Calculated properties

Within r²SCAN, Na2Mg2Si2O7 (space group P-31m) is found to have a volume of 10.7 Å³ per atom. Sr2CuZn (space group R3m, No. 160) (lattice parameters set to Ba2CuZn values) was studied in r2SCAN+D3(BJ), where its lowest optical phonon at the zone centre (negative if imaginary) equals 60.38 cm⁻¹. V3GaO6 (space group R3) (on the lattice of ScV3O6) was studied in HSE06, where its net magnetic moment equals 0.60 μB per atom. krypton (Kr) (space group P63/mmc, No. 194) (1 GPa) was studied in LDA, where its lowest optical phonon at the zone centre (negative if imaginary) equals 39.18 cm⁻¹. Ti2RhPtPb2 (space group P-6m2, No. 187) was studied in PET-OMat-S (machine-learned potential), where its lowest optical phonon at the zone centre (negative if imaginary) equals 44.37 cm⁻¹. Within r2SCAN-L, Y2PTe (space group R-3m) is found to have a volume of 25.7 Å³ per atom. Within PBEsol, InGa5Al2O12 (space group P1, No. 1) is found to have a bulk modulus of 188 GPa. Within PET-OMAD-S (machine-learned potential), Cd5STe3Se (space group P1, No. 1) is found to have a transverse speed of sound in a polycrystal of 1.573 km/s and an elastic Debye temperature of 168.1 K. Within r2SCAN+SOC, PtCuAg2 (space group P4mm) is found to have a density of states within about 0.2 eV of the Fermi level of 0.368 states/eV per atom and a mean Fermi velocity of 7.726 10⁵ m/s. Within r²SCAN, V2Pt3Zn (space group P4/mmm, No. 123) (+1.5% [001] uniaxial strain) is found to have a mean transverse strain of -0.406 %. Within rVV10, stibnite antimony trisulfide is found to have a volume of 25.5 Å³ per atom. As measured, it has a volume of 24.38 Å³/atom (293 K, diffraction). Sr2TiNbO6 (space group I4/m, No. 87) (+2% [110] uniaxial strain) was studied in PBEsol, where its density of states within about 0.2 eV of the Fermi level equals 0.213 states/eV per atom, its energy relative to the unstrained cell equals 4.212 meV/atom and its uniaxial stress, positive in tension equals 5.351 GPa. CaTiSb2 (space group R3m) was studied in AM05, where its density of states within about 0.2 eV of the Fermi level equals 0.441 states/eV per atom and its mean Fermi velocity equals 3.871 10⁵ m/s. Within r²SCAN, ZrHfN2 (space group Pmma) is found to have a resistivity at 300 K of 18.6 μΩ cm. Within MACE-MPA-0 (machine-learned potential), Y2ScInN4 (space group P4/mmm, No. 123) (+1.5% (001) biaxial strain) is found to have an energy relative to the unstrained cell of 6.076 meV/atom and a mean in-plane stress, positive in tension of 4.559 GPa. CaPbTe2 (space group Cmmm) was studied in r²SCAN, where its computed band gap equals 1.33 eV. CrCo3 (space group Pm-3m, No. 221) was studied in PET-OMat-S (machine-learned potential), where its formation energy equals 0.04 eV per atom. NaAuF2 (space group P63/mmc) was studied in PBEsol (remark: doubtful: the gap is so narrow that the bands may be crossed or inverted), where its computed smallest direct gap equals 0.470 eV. Within r2SCAN+D3(BJ), ordered ZrS1.25Se0.75 (space group Pm, No. 6) (remark: without LO-TO splitting) is found to have a highest zone-center phonon frequency of 334 cm⁻¹. Ca2Na2SeTeF2 (space group P4mm, No. 99) was studied in PBEsol, where its bulk modulus equals 45 GPa. LiAlS2 (space group R-3m) was studied in r2SCAN+D4, where its lowest optical phonon at the zone centre (negative if imaginary) equals -162.2 cm⁻¹, its mean electronic relative permittivity equals 4.553, its long-wavelength refractive index (mean over directions) equals 2.134 and its birefringence (extraordinary less ordinary index) equals -0.275. GaAlBAs3 (space group P3m1) (+1.5% biaxial strain in the (0001) plane) was studied in SevenNet-0 (machine-learned potential), where its energy relative to the unstrained cell equals 3.572 meV/atom and its mean in-plane stress, positive in tension equals 1.868 GPa. Within OFR2, germanium carbide (GeC) (space group R-3m, No. 166) (+1.5% (10-10) biaxial strain) is found to have an energy relative to the unstrained cell of 6.106 meV/atom and a mean in-plane stress, positive in tension of 5.754 GPa. Within r²SCAN, CaNbB4 (space group P6/mmm) is found to have a lattice constant a of 3.109 Å, a lattice constant c of 7.489 Å, a density of 4.668 g/cm³, a mean distance to the nearest neighbour of 2.062 Å and a mean distance from Ca to its 12 nearest neighbours of 2.738 Å. Within r²SCAN, YAlO2S (space group P4mm, No. 99) is found to have a formation energy of -3.08 eV per atom. WGe5C6 (space group C222) was studied in HSE06, where its density of states within about 0.4 eV of the Fermi level equals 0.258 states/eV per atom. Within PBEsol, Zr6CO5 (space group P4/mmm, No. 123) (remark: without LO-TO splitting) is found to have a highest zone-center phonon frequency of 678 cm⁻¹. Within HISS, CaGa2Sb2O7 (space group R32, No. 155) is found to have a computed smallest direct gap of 5.064 eV. Nb2NiAl3 (space group R-3m, No. 166) was studied in r²SCAN, where its formation energy equals -0.57 eV per atom. Within r²SCAN, Ba2AlNbO6 (space group Fm-3m) (remark: without LO-TO splitting) is found to have a highest zone-center phonon frequency of 761 cm⁻¹. Within LDA, Y4AgAl3 (space group Pmmm, No. 47) is found to have a density of states within about 0.2 eV of the Fermi level of 0.644 states/eV per atom. Within PBEsol, Cs2AgTaSe4 (space group Fddd, No. 70) is found to have a static dielectric constant of 7.5.